Simulation summary

According to PET-MAD-S 1.6 (machine-learned potential), Hf2Si2TeSe (space group P4mm) has a Voigt–Reuss–Hill shear modulus of 48.11 GPa, a modulus of elasticity (Hill average) of 111.5 GPa, a stiffness matrix element C11 of 197.4 GPa, a stiffness matrix element C12 of 50.93 GPa, a stiffness matrix element C13 of 26.42 GPa and a stiffness matrix element C33 of 38.97 GPa. According to DFT-HSE06, In4BP4Sb (space group R3m) (at 3 GPa) has a volume of 23.6 Å3/atom. At the DFT-HSE06 level, ZrNiCu (space group I4mm) (remark: without LO-TO splitting) shows a maximum zone-center phonon frequency (no LO-TO splitting) of 239 1/cm. According to DFT-PBEsol, In4Al4NAs7 (space group R3m) has an E_form of -0.25 eV atom⁻¹. According to DFT-r2SCAN, Er2BiTe (space group R-3m) (at 1.5 gigapascals) (remark: doubtful: the run may have ended in a false, metastable or unconverged electronic or spin state) has a net spin moment of 1.27 μ_B/atom. According to AM05, Mn2SnTe4 (space group Cmmm) (remark: not the ground state; doubtful: it includes the strain energy of another functional's geometry) has an E_form of -0.01 eV atom⁻¹. According to DFT-PBEsol, ε-Ag3Sn (space group Pmmn) (+0.75% uniaxial strain along [010]) has a volume of 18.2 Å3/atom. In the lab, unstrained Ag3Sn (Pmmn) shows a volume of 18.49 Å³/atom (diffraction). According to DFT-HSE06, Pt5Pd (space group P4/mmm) has a DOS near EF (about ±0.2 eV) of 1.336 states/eV per atom.